First-principles data

crystal	symmetry	system	experimental value	method	volume [Å³ per atom]
Al4PAs2Sb	P-42m	-	-	DFT-PBEsol	23.7
orthorhombic phosphorus trifluoride	No. 40	at 0.5 GPa	-	DFT (LDA)	14.7
trigonal silver aluminum selenide	No. 156	+0.5% uniaxial strain along [1-100]	unstrained AgAlSe2 (I-42d): volume = 23.83 Å³/atom (diffraction)	MACE-MPA-0 (machine-learned potential)	22.1
Mo3B4	Immm	-	-	DFT-HSE06	9.5
orthorhombic strontium peroxide	No. 71	+2% uniaxial strain along [100]	unstrained SrO2 (I4/mmm): volume = 13.76 Å³/atom (diffraction)	MACE-MPA-0+D3(BJ) (machine-learned potential)	15.5
orthorhombic GaIn4PAs4	No. 44	-1.6% uniaxial strain along [010]	-	HISS	26.0
tetragonal ZnAgCuSiS4	No. 82	-	-	DFT-r2SCAN	19.3
orthorhombic lithium tetraselenophosphate	No. 31	at 3 GPa	-	MACE-MPA-0 (machine-learned potential)	21.7
orthorhombic WNb2CN2	No. 38	-	-	DFT-HSE06	10.6
cubic SnMg3O	No. 221	-	-	DFT-HSE06	16.4
HfGa7	Fm-3m	-	-	PET-OMat-S (machine-learned potential)	18.1
tetragonal La2O2ClI	No. 99	-	-	DFT-PBEsol	22.1